Simulation summary

formula	space group	case	method	atomic volume [Å3/atom]	measured
triclinic FeS$_6$F$_2$	P$\bar{1}$	spin-restricted	rev-vdW-DF2	16.9	-
monoclinic Se	C2/m	-	r2SCAN+D3(BJ)	22.4	Se (P21/c): volume = 28.47 Å³/atom (173 K, diffraction)
orthorhombic Na$_2$HgBr$_4$	Cmmm	-	PET-OMat-S (machine-learned potential)	31.1	-
cubic IrPb$_2$	Fm$\bar{3}$m	-	BLYP	27.1	-
tetragonal GeBr$_4$	I$\bar{4}$2m	at 6 GPa	DFT-LDA	24.3	GeBr4 (P21/c) at ambient pressure: volume = 34.68 Å³/atom (93 K, diffraction)
trigonal WNb$_3$C$_2$N$_2$	P3m1	-	SevenNet-l3i5 (machine-learned potential)	11.1	-
tetragonal MgCu$_2$WN$_4$	I$\bar{4}$2m	under uniaxial strain of -3% in the [100] direction	PET-MAD-S 1.6 (machine-learned potential)	11.8	-
triclinic CH$_3$F$_2$NOS	P$\bar{1}$	at 2 GPa	rVV10	9.9	-
SrMoO3	Imma	+0.75% uniaxial strain along [001]	PET-OMat-S (machine-learned potential)	13.3	-
monoclinic Al$_4$TeSe$_5$	C2	-	DFT-LDA	20.9	-
orthorhombic GaOBr	Pmmn	-	DFT-LDA	16.9	-
MgHf2B6	P6/mmm	-	TPSS	9.7	-